Computed values

ScZr2N3 [P-3m1] was studied in AM05, where its volume equals 11.6 Å³ per atom.
the potassium zinc arsenide KZnAs [P4/nmm, tetragonal] was studied in DFT-PBEsol, where its volume equals 23.5 Å³ per atom. As measured, KZnAs (P63/mmc) has a volume of 26.43 Å³/atom (diffraction).
BaNbSbO6 [Cm] was studied in GW (G₀W₀@PBEsol), where its calculated band gap equals 4.93 eV.
Within PET-MAD-S 1.6 (machine-learned potential), ordered Ba₂NBr₀.₅I₀.₅ [R3̄m, rhombohedral] is found to have a bulk modulus of 39 GPa.
HfZrTi2S8 [P3m1] was studied in MACE-MPA-0+D3(BJ) (machine-learned potential), where its lowest optical phonon at the zone centre (negative if imaginary) equals 18.41 cm⁻¹.
Within hybrid DFT (HSE06), ordered Sr₀.₅Ca₀.₅IrFeGe₂ [C222, orthorhombic] is found to have a density of states within about 0.4 eV of the Fermi level of 0.318 states/eV per atom, a spin polarisation near the Fermi level of 20.58 % and a largest spin moment on one atom of 3.261 μB.
Within EAM (force field), Ti2Ag3 [C2/m] is found to have a bulk modulus of 111 GPa.
Within PET-OMat-S (machine-learned potential), the Sr-Ag compound SrAg₅ [P6/mmm, hexagonal] (remark: without LO-TO splitting) is found to have a highest zone-center phonon of 172 cm⁻¹.
Within DFT (LDA), ordered In₁.₅Ga₀.₅S₂Te [Cm, monoclinic] (remark: doubtful: it includes the strain energy of another functional's geometry) is found to have a formation energy of -0.51 eV per atom.
Cr3C [Immm] was studied in HSEsol, where its volume equals 9.7 Å³ per atom.
As₂In₄NP [Cm, monoclinic] was studied in hybrid DFT (HSE06), where its volume equals 24.1 Å³ per atom.
Within DFT-PBEsol, Ge₂N₄Si [Imma, orthorhombic] ((001) biaxial strain, ε = -1.5%) is found to have a volume of 9.2 Å³ per atom.
Within r2SCAN+D3(BJ)-ATM, the calcium yttrium titanium oxide CaY₂TiO₆ [R3, rhombohedral] (remark: doubtful: it includes the strain energy of another functional's geometry) is found to have a formation energy of -3.63 eV per atom.
ordered Mg₀.₂₅Hg₀.₂₅Zn₀.₅S [R3m, rhombohedral] was studied in DFT (r2SCAN), where its volume equals 21.8 Å³ per atom.
Within DFT-PBEsol, the iron gallium carbide Fe₂GaC [C2/m, monoclinic] (remark: not the ground state; doubtful: it relaxed to a cell whose proportions differ from the given one's by over 8%) is found to have a bulk modulus of 200 GPa.
AlGa₄InN₄PSb [Cm, monoclinic] was studied in DFT-PBEsol (remark: doubtful: the cell and its end members may not have kept one structure), where its energy of mixing from Ga4Al2N4SbP and Ga4In2N4SbP in the Cm structure equals 39.90 meV/atom.
CaCoMnGe2 [I-4m2] (+1.5% biaxial strain in the (001) plane) was studied in DFT-PBEsol, where its density of states within about 0.2 eV of the Fermi level equals 0.548 states/eV per atom, its spin polarisation near the Fermi level equals -23.52 %, its largest spin moment on one atom equals 2.406 μB, its energy relative to the unstrained cell equals 3.143 meV/atom and its mean in-plane stress, positive in tension equals 2.044 GPa.
the yttrium tin sulfide Y₂SnS [R3̄m, rhombohedral] was studied in hybrid DFT (HSE06), where its elastic constant C44 equals 37.30 GPa.
Within r2SCAN+D3(BJ), the sodium scandium bismuth oxide NaScBi₂O₆ [R3, rhombohedral] is found to have a calculated band gap of 1.12 eV.
Within MS-B86bl, the Nb-In compound Nb₃In [Pm3̄n, cubic] is found to have a density of states within about 0.2 eV of the Fermi level of 1.511 states/eV per atom.
Within DFT (r2SCAN), ordered In₀.₆₂₅Al₀.₃₇₅P [R3m, rhombohedral] is found to have a hole mass (harmonic mean over directions) of 0.306 m_e.
the niobium palladium germanide NbPdGe [P6₃mc, hexagonal] (in the unit cell of HfPdGe) was studied in optB86b-vdW, where its density of states within about 0.2 eV of the Fermi level equals 0.964 states/eV per atom.
BeMg₄Se₂Te₃ [Imm2, orthorhombic] was studied in HSEsol, where its calculated smallest direct gap equals 2.755 eV, its shear modulus (Hill average) equals 17.46 GPa, its Young's modulus (Hill average) equals 46.63 GPa, its Poisson's ratio (Hill average) equals 0.336, its longitudinal speed of sound in a polycrystal equals 4.266 km/s and its transverse speed of sound in a polycrystal equals 2.122 km/s.
Within SCAN+rVV10, the cesium sodium cadmium selenide CsNaCdSe₂ [I4̄m2, tetragonal] is found to have an electron effective mass of 0.21 electron masses.
the magnesium copper selenide MgCu₂Se₂ [R3̄m, rhombohedral] was studied in TASK, where its hole mass (harmonic mean over directions) equals 0.630 m_e.
L21 AlCo₂Ta (under uniaxial strain of -0.75% in the [110] direction) was studied in SevenNet-0 (machine-learned potential) (remark: without LO-TO splitting), where its highest zone-center phonon equals 239 cm⁻¹.
Within DFT-PBEsol, ordered Ba₀.₂₅Sr₀.₇₅O [Pm3̄m, cubic] (under an applied pressure of 4 GPa) (remark: without LO-TO splitting) is found to have a highest zone-center phonon of 307 cm⁻¹.
Within DFT-PBEsol, the Y-Ru-Zn compound Y₂Ru₂Zn [Immm, orthorhombic] (applied [010]–[100] shear of +1.2%) (remark: without LO-TO splitting) is found to have a highest zone-center phonon of 223 cm⁻¹.
Ga₅InN₅Sb [P3m1, trigonal] was studied in DFT-PBEsol, where its lowest optical phonon at the zone centre (negative if imaginary) equals 21.85 cm⁻¹.
the W-Ta-Mo compound WTa₂Mo₆ [P3̄1m, trigonal] was studied in DFT (r2SCAN), where its phonon-limited resistivity at 300 K equals 5.7 μΩ cm.
Within r2SCAN+D3(BJ), BaLiNaO₄Sn [I4̄, tetragonal] is found to have an electron effective mass of 0.44 electron masses.
the Y-Ru-Zn compound Y₃RuZn₂ [P4/mmm, tetragonal] was studied in hybrid DFT (HSE06), where its formation energy equals -0.45 eV per atom.